Computed values

At the OFR2 level, Ba₂MnO₂S₄Sr (#139) shows an electronic DOS in a window of about ±0.4 eV centered on the Fermi energy of 0.566 states/eV per atom, a spin polarization near the Fermi level of 43.45 % and a maximum spin magnetic moment on a single atom of 1.482 μ_B. At the r²SCAN+SOC level, the (100) surface of Nb2WMo6 (C2/m) (12.1 Å film) shows a calculated energy band gap of 0.0 eV. According to HSEsol, Cu₅Ni₆Ta (#10) has an electronic DOS in a window of about ±0.4 eV centered on the Fermi energy of 0.314 states/eV per atom. According to r²SCAN+SOC, a neutral Sn vacancy defect (Vac_Sn) in IrSn₄ (#12) (30-atom cell) has an electronic DOS in a window of about ±0.4 eV centered on the Fermi energy of 0.391 states/eV per atom. According to LDA, AuCuF₆ (#14) (remark: doubtful: the gap is so narrow that the bands may be crossed or inverted) has a calculated energy band gap of 0.1 eV. At the r2SCAN level, FeMn₂V₃ (#123) (remark: doubtful) shows an a-axis lattice constant of 2.980 Å, a c of 8.962 Å, a calculated density of 6.645 g/cm3, a nearest-neighbor distance averaged over all atoms of 2.574 Å and a shortest interatomic distance of 2.568 Å. At the HISS level, the (010) surface of AgBi2Se3Cl (P21/m) (6.1 Å film) shows a calculated energy band gap of 2.1 eV. At the HSE06 level, CdRbSe₂Tl (#12) shows a calculated direct gap Eg,dir of 2.354 eV and a hole conductivity effective mass (directional harmonic mean) of 1.002 m₀. At the SOGGA level, a (110) slab of CuIn₄Pd₅ (#123) (6.8 Å film) (remark: doubtful) shows an electronic DOS in a window of about ±0.2 eV centered on the Fermi energy of 0.446 states/eV per atom. According to r2SCAN, substitutional Os on the Fe site (Os_Fe) in FeIr₆Ru (#123) (1 in 4) has an electronic DOS in a window of about ±0.4 eV centered on the Fermi energy of 0.825 states/eV per atom, a spin polarization near the Fermi level of 3.16 %, a net spin magnetisation per cell of 3.38 μ_B and a maximum spin magnetic moment on a single atom of 3.354 μ_B. According to r2SCAN, the (010) surface of Ca5MgS6 (C2/m) (5.9 Å film) has an electron affinity (EA) of 2.1 eV. According to r2SCAN, a (100) slab of Cu₄Ni₃ (#12) (16.1 Å film) has an electronic DOS in a window of about ±0.2 eV centered on the Fermi energy of 0.737 states/eV per atom, a spin polarization near the Fermi level of -50.16 % and a maximum spin magnetic moment on a single atom of 0.800 μ_B. According to HSEsol, Cs2GeI4 (I4/mmm) has a calculated energy band gap of 1.4 eV. According to MS2, white tin (Sn) has an atomic volume of 27 Å^3/atom. In the lab, it shows a volume of 27.05 Å³/atom (diffraction). At the r2SCAN level, a neutral I vacancy defect (Vac_I) (next to 3 Sr) in a sheet of CaI₆Sr₂ (45-atom cell) shows a net spin magnetisation per cell of 1 μ_B and a maximum spin magnetic moment on a single atom of 0.072 μ_B. At the HSE06 level, a neutral Ba vacancy defect (Vac_Ba) (site 2 of 2) in Ba₃Fe₂HfO₉ (#164) (30-atom cell, from the pure elements) (remark: doubtful: it includes the strain energy of another functional's geometry) shows an E_form of 9.5 eV. According to SevenNet-l3i5 (machine-learned potential), a (110) slab of Pd₂TiZr (#123) (13.0 Å film) has a γ_surf of 1.1 J m-2. At the r2SCAN level, substitutional B on the C site (B_C) (site 1 of 8) in C₈NbSi₄Zr₃ (#6) (1 in 16) shows an electronic DOS in a window of about ±0.4 eV centered on the Fermi energy of 0.160 states/eV per atom. At the PBEsol level, substitutional Sb on the Fe site (Sb_Fe) in FePt₃ (#123) (1 in 8) shows an electronic DOS in a window of about ±0.4 eV centered on the Fermi energy of 0.913 states/eV per atom, a spin polarization near the Fermi level of -4.39 %, a net spin magnetisation per cell of 4.825 μ_B and a maximum spin magnetic moment on a single atom of 3.341 μ_B. According to HSE06, Sc₃SiSnZn₄ (#174) has a formation enthalpy of -0.5 eV per atom. At the r2SCAN level, substitutional Ti on the vanadium site (Ti_V) in N₄VZr₃ (#166) (1 in 4) (remark: doubtful) shows a net spin magnetisation per cell of 5.637 μ_B and a maximum spin magnetic moment on a single atom of 1.855 μ_B. According to r²SCAN+D3(BJ), a neutral Sn vacancy in CaSnN2 (R-3m) (28-atom cell) has a net spin magnetisation per cell of 4 μ_B and a maximum spin magnetic moment on a single atom of 0.432 μ_B. According to LDA, substitutional Ga on the Si site (Ga_Si) (site 3 of 8) in 24R-CSi (12.5% Ga) (remark: doubtful: the cells may be in different spin or electronic states, so their differences needn't come from the stated change) has a calculated largest energy gap near the Fermi level of 0.576 eV. Measurements on undoped CSi (24-layer polytype, R3m) find a band gap of 2.73 eV (optical). According to PBEsol, a (001) slab of Ge₂Rh₄Y (#136) (7.7 Å film) has an electronic DOS in a window of about ±0.2 eV centered on the Fermi energy of 0.970 states/eV per atom. According to PBEsol, Co₄PdSc₅ (#123) (remark: without LO-TO splitting) has an ω_max(Γ) of 307 cm-1. At the HSE06 level, Pb₃SSeTe (#15) shows an atomic volume of 30 Å^3/atom. According to optB88-vdW, the (100) surface of BaMg2AgGa (I4mm) (9.3 Å film) has a workfunction of 3.3 eV. At the r2SCAN level, the (110) surface of HfV2WN2 (P4mm) (6.5 Å film) shows an electronic DOS in a window of about ±0.2 eV centered on the Fermi energy of 0.619 states/eV per atom. According to r2SCAN, a (110) slab of LuPo (#225) (8.7 Å film) has an electronic DOS in a window of about ±0.2 eV centered on the Fermi energy of 1.009 states/eV per atom. According to BEEF-vdW, a (0001) slab of Co₃Ti (#166) (6.1 Å film) (remark: doubtful: it includes the strain energy of another functional's geometry) has a γ_surf of 2.3 J m-2. According to HSE06, substitutional Au on the Mg site (Au_Mg) in GeMg₂N₄Sn (#31) (1 in 8) (remark: doubtful) has a calculated largest energy gap near the Fermi level of 1.123 eV. According to r2SCAN, N₄NbZr₃ (#166) has a calculated energy band gap of 0.0 eV.